Simulation summary

1. trigonal ordered Hf₂In₀.₅Ga₀.₅C (No. 164), periodic 3/3 multilayer: r²SCAN atomic volume 17 Å^3/atom
2. monoclinic NiCoPt₂Pd₂ (No. 11), periodic 2/2 multilayer: GGA-PBEsol atomic volume 13 Å^3/atom
3. cubic AlLu₃O (No. 221): GGA-PBEsol atomic volume 19 Å^3/atom
4. monoclinic ordered Cs₁.₅Rb₀.₅Sn₂BiSb (No. 6), periodic 2/2 multilayer: r²SCAN atomic volume 42 Å^3/atom
5. NiAs-type ScTe (P63/mmc): GGA-PBEsol atomic volume 25 Å^3/atom
6. tetragonal AuNiHfSi₂ (No. 119): r²SCAN atomic volume 15 Å^3/atom
7. Fe2Pt3Ni (P4/mmm): GGA-PBEsol atomic volume 13 Å^3/atom
8. monoclinic In₂AgCuTe₄ (No. 6), periodic 1/1 multilayer: GGA-PBEsol atomic volume 31 Å^3/atom
9. hexagonal lithium borocarbide (No. 194): GGA-PBEsol atomic volume 8 Å^3/atom
10. tetragonal YLaN₂ (No. 129), periodic 2/2 multilayer: r²SCAN atomic volume 17 Å^3/atom
11. orthorhombic silver difluoride (No. 71): LDA atomic volume 13 Å^3/atom; vs lab value: AgF2 (Pbca): volume 13.59 Å³/atom (diffraction)
12. hexagonal Zr₆GeBi₂ (No. 174): GGA-PBEsol atomic volume 22 Å^3/atom
13. NbPd2 (Immm): SevenNet-l3i5 (machine-learned potential) atomic volume 16 Å^3/atom
14. cubic NbGaSr₂O₆ (No. 225): HSE atomic volume 12 Å^3/atom
15. ZnSnGePBi (P1): GGA-PBEsol atomic volume 24 Å^3/atom
16. trigonal CdMnCs₂Br₆ (No. 164), periodic 1/1 multilayer: SOGGA atomic volume 32 Å^3/atom
17. orthorhombic CdPt₂Ca₂ (No. 71): r²SCAN atomic volume 22 Å^3/atom
18. orthorhombic ordered CsCuS₀.₅Se₀.₅ (No. 38): HSE atomic volume 36 Å^3/atom
19. Co4Mn2GaSi (P4/nmm), 2 + 2 superlattice: GGA-PBEsol atomic volume 11 Å^3/atom
20. hexagonal GaMgTi (No. 194): HSEsol atomic volume 17 Å^3/atom
21. tetragonal Hf₂Ge (No. 140): LDA atomic volume 18 Å^3/atom
22. Zr2HfGeO8 (P-1), 2 + 2 superlattice: r²SCAN atomic volume 11 Å^3/atom
23. orthorhombic Mg₂SrAsP (No. 67), periodic 2/2 multilayer: GGA-PBEsol atomic volume 23 Å^3/atom
24. trigonal Ni₄PdFe (No. 164), periodic 2/2 multilayer: GGA-PBEsol atomic volume 11 Å^3/atom